Calculated properties

orthorhombic Cu3LiNi3Sn in Amm2 by SevenNet-0 (machine-learned potential) -> bulk modulus B_0 133 GPa
tetragonal AsIn2P in P-4m2 by PBE+D3(BJ) -> ΔH_f -0.20 eV/atom
orthorhombic HfSi4Ti3 in Pmmm, using the Ti3VSi4 cell parameters by TPSS -> near-Fermi-level density of states (DOS, window half-width ≈ 0.2 eV) 0.529 states/eV per atom
cubic ZrO2 in Fm-3m by HSE06@PBE -> theoretical lowest direct band-gap energy E_dir 5.781 eV [expt.: ZrO2 (monoclinic, P21/c): smallest direct gap = 5.3 eV (electron energy loss spectroscopy)]
trigonal Bi8SSe3 in P3m1, uniaxially strained by +2.4% along [0001] by PW91 -> near-Fermi-level density of states (DOS, window half-width ≈ 0.4 eV) 0.422 states/eV per atom
GeO2Sn, two-dimensional crystal by r2SCAN (remark: doubtful) -> directionally averaged hole effective mass (harmonic mean) 2.323 m0
tetragonal Hg4SSe2Te in P-42m by PBEsol (remark: doubtful) -> cell volume per atom 29.5 Å3/atom
T2-Ta5B2Si in I4/mcm by r2SCAN -> crystal density 14.17 g cm⁻³, avg. NN distance r_NN 2.363 Å, lattice parameter a 6.219 Å, cell parameter along the c axis 11.56 Å, mean first-shell distance ⟨R⟩ for the Ta site 2.597 Å
tetragonal GaInSe2 in P4/mmm, +4.5% (001) biaxial strain by vdW-DF-cx (remark: without LO-TO splitting) -> highest optical phonon frequency at Γ 182 1/cm
W2CoNi in Pmmm by PBE -> near-Fermi-level density of states (DOS, window half-width ≈ 0.2 eV) 0.711 states/eV per atom, average v_F 3.635 10⁵ m/s
fluorite-type Al2Cu in Fm-3m, +0.5% (111) biaxial strain by LDA -> cell volume per atom 15.3 Å3/atom [expt.: unstrained Al2Cu (I4/mcm): volume = 14.96 Å³/atom (diffraction)]
trigonal SSiSr3 in P3m1, 2 GPa by PET-OMAD-S (machine-learned potential) -> cell volume per atom 30.2 Å3/atom
trigonal CdSeTeZn in P3m1, -1% (0001) biaxial strain by PBEsol -> out-of-plane strain normal to (0001) 0.706 %
monoclinic GeIrPtSi in Pm by r2SCAN -> near-Fermi-level density of states (DOS, window half-width ≈ 0.2 eV) 0.139 states/eV per atom
rhombohedral Bi2FeO6Ru in R3 by MACE-MPA-0 (machine-learned potential) (remark: doubtful: the cell's symmetry or starting geometry may have kept it from a lower structure) -> Voigt–Reuss–Hill shear modulus 39.89 GPa, Young's modulus (Voigt–Reuss–Hill average) 105.9 GPa, single-crystal elastic constant C11 172.4 GPa, single-crystal elastic constant C12 101.3 GPa, single-crystal elastic constant C13 69.46 GPa, single-crystal elastic constant C33 122.8 GPa
WTi2ReS8 in Pmm2 by rev-vdW-DF2 -> near-Fermi-level density of states (DOS, window half-width ≈ 0.4 eV) 0.431 states/eV per atom
orthorhombic Ge2NiRu in Pmn21, -1% (010) biaxial strain by r2SCAN -> theoretical VBM–CBM gap 0.00 eV
trigonal SSe3SnZr in P3m1, -1% (0001) biaxial strain by CHGNet 0.3.0+D3(BJ) (machine-learned potential) -> strain energy 0.835 meV per atom, mean in-plane normal stress in the tension-positive convention -0.602 GPa
monoclinic NiSi4Ta3 in Pm by SCAN (remark: doubtful: the average over energy may be far from the value at the Fermi level itself, and can even change the other way) -> near-Fermi-level density of states (DOS, window half-width ≈ 0.2 eV) 0.417 states/eV per atom
TaAl in R-3m by PBE -> cell volume per atom 17.4 Å3/atom
HfSeTe, two-dimensional crystal by PBEsol (remark: doubtful) -> work function 4.79 eV
trigonal AsB3Ga3N5 in P3m1, -1.6% (0001) biaxial strain by PBEsol -> theoretical VBM–CBM gap 0.00 eV
B2 CoAl in Pm-3m, +2.25% uniaxial strain along [001] by MEAM (force field) -> strain energy 3.542 meV per atom, uniaxial stress σ (positive in tension) 4.217 GPa
IrNiGe2 in Pmn21, +1% biaxial strain in the (001) plane by revPBE -> theoretical VBM–CBM gap 0.00 eV
orthorhombic AlGePd2 in C222, using the Pd2GeSi cell parameters by BLYP -> near-Fermi-level density of states (DOS, window half-width ≈ 0.2 eV) 0.462 states/eV per atom, average v_F 5.755 10⁵ m/s
In2BAlN4 in I-4, +2% biaxial strain in the (001) plane by PBEsol -> cell volume per atom 11.3 Å3/atom
antifluorite Na2Se in Fm-3m, uniaxially strained by -1% along [001] by MS2 -> cell volume per atom 25.7 Å3/atom [expt.: unstrained Na2Se (Fm-3m): volume = 26.31 Å³/atom (diffraction)]
AgNbO3 in Cmcm, -0.5% uniaxial strain along [001] by PBEsol -> d_max from Ag to its first coordination shell 2.919 Å, mean transverse normal strain 0.131 %
rhombohedral InO6Sc3 in R3 by LDA -> theoretical VBM–CBM gap 3.67 eV
tetragonal CaO3Ti in P4mm by PBE (remark: without LO-TO splitting) -> highest optical phonon frequency at Γ 715 1/cm
orthorhombic Al3Nb3Ru2 in Pmm2 by PET-OMat-S (machine-learned potential) -> Voigt–Reuss–Hill shear modulus 63.93 GPa, Young's modulus (Voigt–Reuss–Hill average) 170.6 GPa, Poisson's ratio (Voigt–Reuss–Hill average) 0.334, longitudinal wave speed c_L in a polycrystal 5.916 km/s, transverse sound velocity v_t of the polycrystalline aggregate 2.951 km/s, θ_D from the mean sound velocity 392.1 K
triclinic O2Si in P1, -0.5% (001) biaxial strain by PBEsol -> lattice parameter a 4.925 Å, unit cell dimension b 7.096 Å, cell parameter along the c axis 7.165 Å, crystal density 1.924 g cm⁻³, avg. NN distance r_NN 1.630 Å, smallest first-neighbour distance of silicon 1.618 Å [expt.: unstrained O2Si (α-tridymite, triclinic (pseudo-orthorhombic), P1): density = 2.281 g/cm³]